With HSE06+D3, we obtain for CdHgSBr [#65] a theoretical VBM–CBM gap of 0.00 eV. When CdHgSBr (orthorhombic) is measured, the band gap is 2.41 eV. With HSE06+D3, we obtain for V<sub>2</sub>Ba<sub>2</sub>Te<sub>2</sub>O<sub>11</sub> [#11] a theoretical VBM–CBM gap of 4.60 eV. Calculations on Cd12Ge17B8O58 [P-4] (on the r2SCAN structure) with r²SCAN0 yield a theoretical VBM–CBM gap of 4.91 eV. Experiment gives Cd12Ge17B8O58 (phase not stated) a band gap of 4.27 eV (powder). With G0W0 from r²SCAN, we obtain for galena (lead sulfide) (lattice parameters and atomic positions from r2SCAN+rVV10) a theoretical VBM–CBM gap of 1.00 eV. Experiment gives it a band gap of 0.41 eV (powder, diffuse reflectance). With HSE06 hybrid DFT, we obtain for K4Nb6O17 [Pna21] (on the r2SCAN structure) a theoretical VBM–CBM gap of 4.32 eV. As measured, it has a band gap of 3.4 eV (layered structure). With evGW0, we obtain for alpha-lithium nitride (r2SCAN-optimized structure) a theoretical VBM–CBM gap of 2.45 eV. Experimentally, Li3N (P6/mmm) has a band gap of 2.18 eV (hexagonal alpha-Li3N, single crystal, optical measurement). With r²SCANh, we obtain for tetragonal TlS [I4/mcm] a theoretical VBM–CBM gap of 1.40 eV. Measurements on it find a band gap of 0.9 eV. With an optimally tuned hybrid with spin-orbit coupling, we obtain for NbS2Cl2 [C2/m] (on the r2SCAN+rVV10 structure) a theoretical VBM–CBM gap of 2.59 eV. As measured, NbS2Cl2 (C2/m) has a band gap of 1.89 eV (single crystal, 298 K, indirect, optical absorption). With r2SCAN meta-GGA, we obtain for SnBaS<sub>2</sub> [#14] a theoretical VBM–CBM gap of 1.94 eV. In experiments on it, the band gap is 2.4 eV (monoclinic). With DD-r²SCANH, we obtain for Cd<sub>2</sub>SrSb<sub>2</sub> [#164] (lattice parameters and atomic positions from r2SCAN+rVV10) (remark: without spin–orbit coupling, which may invert its bands) a theoretical VBM–CBM gap of 0.70 eV. With r²SCANh, we obtain for lanthanum oxytelluride [#139] (r2SCAN-optimized structure) a theoretical VBM–CBM gap of 2.97 eV. With PBEsol with its own U and V, we obtain for ErBiW2O9 [Pnma] (on the r2SCAN structure) (remark: 4f levels left out) a theoretical VBM–CBM gap of 3.25 eV. With G0W0 from r²SCAN, plus r²SCAN's shift by spin-orbit coupling, we obtain for cooperite (platinum(II) sulfide) (r2SCAN-optimized structure) a theoretical VBM–CBM gap of 1.34 eV. In experiments on PtS (P42/mmc), the band gap is 0.64 eV (thermal gap). Calculations on paraelectric antimony sulfoiodide with rVV10 yield a theoretical VBM–CBM gap of 1.46 eV. When it is measured, the band gap is 1.88 eV. Calculations on Cs2NaBiCl6 [Fm-3m] with vdW-DF3-opt2 yield a theoretical VBM–CBM gap of 3.69 eV. In the lab, it shows an optical gap of 3.1 eV (powder, diffuse reflectance). Calculations on Bi<sub>3</sub>TeO<sub>9</sub>B [#173] with HSE06, corrected for spin-orbit coupling yield a theoretical VBM–CBM gap of 3.68 eV.